Computed values

[HSE06+D3(BJ)] Sn2HfSe6 in R-3, at 2 GPa: volume = 24 Å³/atom
[B3PW91] LaMnSbO6 in P312: net magnetic moment = 0.3 μB/atom
[DFT (r2SCAN)] Mg2Ca2Sr2AsP3 in Cm: static dielectric constant = 15
[DFT (r2SCAN)] SrGaP in P4/nmm: volume = 27 Å³/atom
[DFT (r2SCAN)] In4P3Sb in Amm2, -0.75% biaxial strain in the (100) plane (remark: doubtful: the gap is so narrow that the bands may be crossed or inverted): calculated band gap = 0.1 eV
[DFT (PBEsol)] MgBa2F6 in P-3m1: formation energy = -3.8 eV/atom
[hybrid DFT (HSE06)] V2CSn MAX phase: elastic constant C33 = 277.4 GPa, elastic constant C44 = 91.33 GPa, Poisson's ratio (Hill average) = 0.273, longitudinal speed of sound in a polycrystal = 5.976 km/s, transverse speed of sound in a polycrystal = 3.341 km/s, elastic Debye temperature = 467.5 K
[DFT (PBEsol)] cubic perovskite CaFeO3 in Pm-3m: density of states within about 0.2 eV of the Fermi level = 0.227 states/eV per atom, spin polarisation near the Fermi level = -35.05 %, largest spin moment on one atom = 2.677 μB; vs experiment: CaFeO3 (Pnma): ordered moment 3.5 μB (for Fe, the larger of two Fe moments, in a spiral model, at 15 K, by neutron diffraction, on a powder)
[HISS] NbPt2 in Immm, +2% uniaxial strain along [010] (remark: without LO-TO splitting): highest zone-center phonon frequency = 201 cm-1
[hybrid DFT (HSE06)] BaKBO3 in C2/m: mean electron effective mass = 0.58 m_e
[hybrid DFT (HSE06)] InSr3O in Pm-3m (remark: doubtful: it includes the strain energy of another functional's geometry): formation energy = -1.3 eV/atom
[DFT (PBEsol)] As2O2Se in I4/mmm: volume = 14 Å³/atom
[HSE06+BSE] Si2CN4 in Aea2: binding energy of the lowest direct exciton = 1.423 eV, refractive index at 589 nm with excitons = 1.880
[DFT (r2SCAN)] SnCdPb2S4 in R3m: hole mass (harmonic mean over directions) = 0.307 m_e
[DFT (r2SCAN)] HfNbCu in P4/nmm: elastic constant C33 = 236.1 GPa, elastic constant C44 = 57.06 GPa, Poisson's ratio (Hill average) = 0.322, longitudinal speed of sound in a polycrystal = 4.546 km/s, transverse speed of sound in a polycrystal = 2.330 km/s, elastic Debye temperature = 301.4 K
[hybrid DFT (HSE06)] PdRb2F2Br2 in Pmm2: calculated smallest direct gap = 2.743 eV